formula  symmetry  system  functional  remark  result  lab value
Ge₂Si₂Ti₅W  Cmmm  (100) face, 5.3 Å slab  HSE  -  calculated energy band gap 0.00 eV  -
Al₂CuSc₃  P4/mmm  (101) face, 9.2 Å slab  r²SCAN  -  vacuum work function 3.63 eV  -
BiZr  P2₁3  -  HSE  doubtful: it includes the strain energy of another functional's geometry  heat of formation -0.53 eV/atom  -
TiV₂  Fd-3m  Nb_Ti, 1 out of 8  SCAN  doubtful: it includes the strain energy of another functional's geometry  substitutional energy -0.67 eV  -
Bi₂CoHf₄  I4/mcm  -  HSE  doubtful: it includes the strain energy of another functional's geometry  heat of formation -0.27 eV/atom  -
ordered Sr₀.₂₅Ca₀.₇₅Ag  P4/mmm  -  MACE-MPA-0 (machine-learned potential)  -  Hill shear modulus 16.29 GPa; aggregate Young's modulus Y (VRH) 41.21 GPa; elastic stiffness constant C11 51.84 GPa; elastic stiffness constant C12 15.75 GPa; elastic stiffness constant C13 19.72 GPa; elastic stiffness constant C33 49.20 GPa  -
Sn4SeTe3  P2/c  -  HLE17  -  calculated minimum vertical band gap 0.331 eV  -
Y2Pt4InAl  P-3m1  (10-10) surface, 3.8 Å film  HSE  doubtful  average DOS within approximately ±0.2 eV of the Fermi level 0.492 states/eV per atom  -
MnPPt₅  P4/mmm  Ag_Pt (11-fold site), 1 out of 20  HSE  -  average DOS within approximately ±0.4 eV of the Fermi level 0.267 states/eV per atom; spin polarisation near the Fermi level 13.86 %; largest local magnetic moment (spin contribution) 4.471 μB  -
ZrPdNiSn  F-43m  (110) surface, 6.8 Å film  r²SCAN  -  average DOS within approximately ±0.2 eV of the Fermi level 0.741 states/eV per atom  -
Hf₄NO  P2₁/c  -  SevenNet-0 (machine-learned potential)  -  K_0 148 GPa  -
Ag₃Bi₂CsRb₂  R-3m  -  r²SCAN  -  a-axis length 6.521 Å; c-axis lattice parameter 23.62 Å  -
ordered Ga₀.₇₅Al₀.₂₅N  R3m  As_N (site 4 of 4), 1 out of 16  r2SCAN+D3(BJ)  -  calculated width of the largest electronic gap close to E_F 1.220 eV; calculated HOMO-LUMO gap 1.220 eV  Ga0.75Al0.25N (alloy, P63mc): band gap = 3.95 eV (film, 106 nm, 300 K, spectroscopic ellipsometry)
B₅H₃O₁₁Sr₂  C2  V_B× (site 1 of 3), supercell of 42 atoms  DSH  doubtful  calculated width of the largest electronic gap close to E_F 3.257 eV  -
MnSn₂Zr₆  P-62m  V_Zr× (14-fold site), 27-atom cell, chemical potentials of the pure elements  r²SCAN  -  formation enthalpy 3.04 eV  -
AsN₂U₂  P-3m1  -  r²SCAN  -  total magnetic moment per atom 0.60 Bohr magnetons per atom  -